Simulation summary

* Li₂IrGa in F4̄3m: PET-OMAD-S (machine-learned potential) average volume per atom 12.9 Å^3/atom [experiment: Li2IrGa (Fm-3m): volume 13.77 Å³/atom (diffraction)]
* B2 MgY, +2.4% strain applied along the [110] axis: MEAM (force field) average volume per atom 26.9 Å^3/atom [experiment: unstrained MgY (Pm-3m): volume 27.65 Å³/atom (diffraction)]
* NaH (sodium hydride) in Fm3̄m: rSCAN orientationally averaged effective hole mass (harmonic average) 1.527 m₀
* Al₂PAs in P3m1, under biaxial strain of +1.2% in the (0001) plane: PBEsol on HSE06 bands + spin-orbit coupling direction-averaged μ_e at 300 K 259.1 cm²/(V s), directionally averaged electron mobility in the plane of the applied strain at T = 300 K 339.6 cm²/(V s), μ_e,⊥(300 K) along the strain-plane normal 97.94 cm²/(V s), 300 K hole mobility μ_p, avg. over crystal directions 192.9 cm²/(V s), average hole mobility in the strained plane at 300 K 246.7 cm²/(V s), out-of-plane hole mobility at 300 K (normal to the strain plane) 85.42 cm²/(V s)
* B2 TaMo: LDA incompressibility 257 GPa
* InP (indium phosphide), +1.2% strain applied along the [110] axis: GGA-PBEsol D_calc 4.755 g cm⁻³, average nearest-neighbor distance 2.544 Å, distance from phosphorus to the closest atom in its first coordination shell 2.544 Å, maximum first-shell bond length around phosphorus 2.551 Å, average Poisson strain -0.341 % [experiment: unstrained InP (cubic, F-43m): density 4.81 g/cm³ (300 K)]
* cubic magnesium stannide: LDA average volume per atom 24.6 Å^3/atom [experiment: volume 25.73 Å³/atom (diffraction)]
* LiF (lithium fluoride): PET-OMAD-S (machine-learned potential) incompressibility 86 GPa [experiment: bulk modulus 69.9 GPa (4.2 K)]